crystal  symmetry  case  functional  remark  result  measured
triclinic CdIn2SeTe3  P1, no. 1  neutral Te(Cd), 35-atom simulation cell  r²SCAN  -  mean outward shift of the defect site's first shell of neighbours 0.233 Å; largest shift of a host atom 0.427 Å  -
cubic CaF2  Fm-3m, no. 225  Nb(Ca), 12.5% Nb-doped  PBEsol  doubtful: a missing or small moment may come from starting with too little spin, or none  net spin moment of the cell 1 μB; largest spin moment on one atom 0.656 μB  -
Mg2ScPd3  P4/mmm  neutral Pd vacancy (next to 8 Mg and 6 Pd), 48-atom cell, from the pure elements  PET-OMAD-S (machine-learned potential)  -  formation energy 1.42 eV  -
rhombohedral ScInTe2  R3m, no. 160  neutral H(i), 28-atom simulation cell  r²SCAN+SOC  -  density of states within about 0.4 eV of the Fermi level 0.114 states/eV per atom  -
tetragonal Zr4CoAg  P4/mmm, no. 123  (110) facet, 6.8 Å thick film  HSE06  doubtful: it includes the strain energy of another functional's geometry  surface energy 1.86 J/m2  -
hexagonal BaO  P63/mmc, no. 194  (10-10) facet, 7.8 Å thick film  HSEsol  doubtful: it includes the strain energy of another functional's geometry  surface energy 0.49 J/m2  -
Ta2AlC  R3m  neutral C vacancy, 28-atom cell  HSE06  -  density of states within about 0.4 eV of the Fermi level 0.260 states/eV per atom  -
rhombohedral InAl6P4As3  R3m, no. 160  -  HSE06  -  computed widest gap near the Fermi level 1.878 eV; computed gap between filled and empty levels 1.878 eV  -
rhombohedral B2PSb  R3m, no. 160  (11-20) facet, 8.6 Å thick film  sX-LDA  -  computed band gap 0.68 eV  -
VPt8  -  (110)-oriented film, with a thickness of about 12 Å  v2-sregTM  -  work function 5.43 eV  -
Hf5Rh4Cu  P4/mmm  -  optB88-vdW  -  density of states within about 0.2 eV of the Fermi level 0.775 states/eV per atom  -
wurtzite-derived Zn2PN3  -  Pb(Zn), substituted fraction x = 1/12  PBEsol+D3(BJ)  -  computed widest gap near the Fermi level 1.734 eV; computed gap between filled and empty levels 1.734 eV  Zn2PN3 (Cmc21): optical gap 3.7 eV (at an unstated temperature, by diffuse reflectance spectroscopy, on a powder)
monoclinic Mg2Hg2Zn3S7  Cm, no. 8  -  HSE06  -  computed band gap 2.44 eV  -
RbIn5S8  C2/m  P substituting for S (site 4 of 4), 1 in 16  PBEsol  -  net spin moment of the cell 0.999 μB; largest spin moment on one atom 0.284 μB  -
RhPoBr  -  neutral V(Po) in a sheet, 36-atom simulation cell  LDA  doubtful  ionization energy 4.98 eV  -
monoclinic Sc6As2S  C2/m, no. 12  (010) facet, 7.4 Å thick film  BEEF-vdW  -  work function 3.39 eV  -
Sc5In4Ga  P4/mmm  neutral In-on-Ga antisite, 40-atom cell  r²SCAN  -  density of states within about 0.4 eV of the Fermi level 0.781 states/eV per atom  -
Zn2NF  Fddd  -  PET-MAD-S 1.6 (machine-learned potential)  -  volume 11.0 Å³/atom  -
tetragonal MnFe8  I4/mmm, no. 139  (100) facet, 8.4 Å thick film  PET-OMat-S (machine-learned potential)  -  surface energy 2.76 J/m2  -
tetragonal ordered MgSe0.25S0.25Te0.5  I-4, no. 82  -  PET-OMat-S (machine-learned potential)  -  bulk modulus 40 GPa  -
rhombohedral NiSnF6  R-3, no. 148  -  PBEsol  -  largest spin moment on one atom 1.689 μB  -
trigonal GeBiTe3  P-31m, no. 162  Se(Te), substituted fraction x = 1/18  N12  -  computed widest gap near the Fermi level 0.393 eV; computed gap between filled and empty levels 0.393 eV  -
tetragonal CrTi3C2N2  P4mm, no. 99  -  r²SCAN  -  lattice constant a 3.011 Å; lattice constant c 8.504 Å  -
WCr3  Fm-3m  (110) surface, 10.3 Å film  PBEsol  -  surface energy 3.50 J/m2  -
YZnGa3  -  (100)-oriented film, about 8 Å thick, with aluminum in place of the outermost gallium  r²SCAN  -  work function 4.25 eV  -
pyrochlore Lu2Sn2O7  -  Dy(Lu), substituted fraction x = 1/8  DD-PBE0  -  computed gap between filled and empty levels 5.048 eV; net spin moment of the cell 5 μB; largest spin moment on one atom 4.929 μB  -
monoclinic ordered Mg0.25Cd0.25Zn0.5Se  Cm, no. 8  P(Se) (next to 1 Cd, 1 Mg and 2 Zn), substituted fraction x = 1/16  PBEsol  doubtful: it relaxed to a cell whose proportions differ from the given one's by over 8%  computed widest gap near the Fermi level 1.198 eV; computed gap between filled and empty levels 0.000 eV  -
K2HSBr  P21/m  neutral S interstitial, 40-atom cell  LDA  -  computed widest gap near the Fermi level 2.371 eV; computed gap between filled and empty levels 2.371 eV  -
orthorhombic Sc4S3  Cmmm, no. 65  neutral V(S) (site 1 of 2), supercell of 28 atoms, under scandium-rich conditions  PBEsol  -  formation energy 0.76 eV  -
Pd8ZnIn2  -  (110)-oriented film, thickness: approx. 12 Å, indexing: ordered cell, substitution: Cd for outermost In  r²SCAN  -  work function 4.51 eV  -
trigonal Pt3CuAl6  P3m1, no. 156  -  LDA  -  density of states within about 0.2 eV of the Fermi level 0.193 states/eV per atom  -
monoclinic FeAsO4  -  Ni(Fe), substituted fraction x = 1/8  HSEsol  not the ground state; doubtful: a missing or small moment may come from starting with too little spin, or none  net spin moment of the cell 36 μB  -